Simulation summary

At the MACE-MPA-0 (machine-learned potential) level, orthorhombic ZrCrNbN₃ (space group Imm2, no. 44) (remark: without LO-TO splitting) shows a highest zone-center phonon frequency of 472 cm-1. At the EAM (force field) level, hexagonal PtAu (space group P6̄m2, no. 187) (remark: without LO-TO splitting) shows a highest zone-center phonon frequency of 138 cm-1. According to PET-OMAD-S (machine-learned potential), a sheet of WSSe (-1.2% biaxial strain in its plane) (remark: without LO-TO splitting) has a highest zone-center phonon frequency of 421 cm-1. According to LDA, cubic Be₂HfCo (space group Fm3̄m, no. 225) (remark: doubtful; without LO-TO splitting) has a highest zone-center phonon frequency of 560 cm-1. According to PBEsol, orthorhombic CaMgAsI (space group Pmm2, no. 25) (biaxial ε∥ = +1%, (001) plane) (remark: without LO-TO splitting) has a highest zone-center phonon frequency of 331 cm-1. At the rigid-ion Morse (force field) level, orthorhombic Sr₂ZrSnO₆ (space group Pmm2, no. 25) (remark: doubtful; without LO-TO splitting) shows a highest zone-center phonon frequency of 918 cm-1. According to LDA, hexagonal WS₂ (space group P6₃/mmc, no. 194) (remark: without LO-TO splitting) has a highest zone-center phonon frequency of 443 cm-1. Experimentally, it has a highest zone-centre phonon of 438.3 cm⁻¹ (powder, 300 K, infrared reflectance). According to PET-OMat-S (machine-learned potential), CsCl-type LiAg (space group Pm3̄m, no. 221) (remark: without LO-TO splitting) has a highest zone-center phonon frequency of 307 cm-1. According to PET-OMAD-S (machine-learned potential), monoclinic In₄GaAlP₆ (space group Cm, no. 8) (remark: without LO-TO splitting) has a highest zone-center phonon frequency of 400 cm-1. At the rVV10+U level, Pb2HfTiO6 (space group Pmm2) (remark: without LO-TO splitting) shows a highest zone-center phonon frequency of 697 cm-1. According to LDA, tetragonal KMgSb (space group P4/nmm, no. 129) (biaxial ε∥ = -3%, (110) plane) (remark: without LO-TO splitting) has a highest zone-center phonon frequency of 279 cm-1. According to PET-OMAD-S (machine-learned potential), WVN2 (space group Pmm2) (remark: without LO-TO splitting) has a highest zone-center phonon frequency of 611 cm-1. According to MACE-MPA-0 (machine-learned potential), orthorhombic MgSb₂O₅ (space group Cmcm, no. 63) (remark: without LO-TO splitting) has a highest zone-center phonon frequency of 611 cm-1. According to BKS (force field), alpha-quartz SiO₂ (space group P3₁21, no. 152) (biaxial ε∥ = -1%, (0001) plane) (remark: without LO-TO splitting) has a highest zone-center phonon frequency of 1229 cm-1. Experimentally, unstrained SiO2 (P3221) has a highest zone-centre phonon of 1157 cm⁻¹ (1.5 K, infrared reflectivity fit). According to PET-MAD-S 1.6 (machine-learned potential), a sheet of GeI2 (remark: without LO-TO splitting) has a highest zone-center phonon frequency of 184 cm-1. At the PBE level, Cs₂SnI₆ double perovskite (+1% (110) biaxial strain, out-of-plane dimension fixed) (remark: without LO-TO splitting) shows a highest zone-center phonon frequency of 150 cm-1. At the PET-OMat-S (machine-learned potential) level, orthorhombic TaWCr₂P₄ (space group Amm2, no. 38) (remark: without LO-TO splitting) shows a highest zone-center phonon frequency of 416 cm-1. At the PBE level, cubic Cu₂S (space group Pn3̄m, no. 224) (remark: without LO-TO splitting) shows a highest zone-center phonon frequency of 417 cm-1. According to PBEsol, a sheet of ZrTe₂ (remark: without LO-TO splitting) has a highest zone-center phonon frequency of 218 cm-1. At the MACE-MPA-0+D3(BJ) (machine-learned potential) level, trigonal ordered ZrS₀.₅Se₁.₅ (space group P3m1, no. 156) (remark: without LO-TO splitting) shows a highest zone-center phonon frequency of 302 cm-1. At the CHGNet 0.3.0 (machine-learned potential) level, rhombohedral ordered Sn₀.₁₂₅Si₀.₈₇₅ (space group R3, no. 146) (in the GeSi₇ lattice) (remark: without LO-TO splitting) shows a highest zone-center phonon frequency of 366 cm-1. According to r²SCAN, hexagonal VAl₂ (space group P6/mmm, no. 191) (remark: without LO-TO splitting) has a highest zone-center phonon frequency of 414 cm-1. According to PET-OMat-S (machine-learned potential), tetragonal ordered NaLiSe₀.₅Te₀.₅ (space group P4mm, no. 99) (remark: without LO-TO splitting) has a highest zone-center phonon frequency of 366 cm-1. According to optB86b-vdW, c-Si (remark: without LO-TO splitting) has a highest zone-center phonon frequency of 504 cm-1. As measured, it has a highest zone-centre phonon of 520 cm⁻¹ (diamond cubic, single crystal, micro-Raman). At the MACE-MPA-0 (machine-learned potential) level, Cu2AlGaO4 (space group P-3m1) (remark: without LO-TO splitting) shows a highest zone-center phonon frequency of 724 cm-1. At the PET-OMat-S (machine-learned potential) level, trigonal CoIr₂Si₆ (space group P3̄m1, no. 164) (remark: without LO-TO splitting) shows a highest zone-center phonon frequency of 360 cm-1. At the LDA level, trigonal InAlAsBi (space group P3m1, no. 156) (in the InAlAsSb lattice) (remark: without LO-TO splitting) shows a highest zone-center phonon frequency of 306 cm-1. According to PBE, cubic NiCu₂Al (space group F4̄3m, no. 216) (remark: without LO-TO splitting) has a highest zone-center phonon frequency of 297 cm-1. At the LDA level, body-centered tetragonal ZnO (remark: without LO-TO splitting) shows a highest zone-center phonon frequency of 597 cm-1. In the lab, ZnO (P63mc) shows a highest zone-centre phonon of 552 cm⁻¹ (the silent B1 mode, at 10 K, by inelastic neutron scattering, on a single crystal). According to PET-OMAD-S (machine-learned potential), trigonal Ga₄Al₂N₅P (space group P3m1, no. 156) (remark: without LO-TO splitting) has a highest zone-center phonon frequency of 763 cm-1. At the PBE level, B2 AlNi (space group Pm3̄m, no. 221) (biaxial ε∥ = +4.5%, (111) plane) (remark: without LO-TO splitting) shows a highest zone-center phonon frequency of 308 cm-1. At the PBEsol level, CsCl-type KBr (remark: without LO-TO splitting) shows a highest zone-center phonon frequency of 90 cm-1. When KBr (Fm-3m) is measured, the highest zone-centre phonon is 115 cm⁻¹ (film, far-infrared transmission).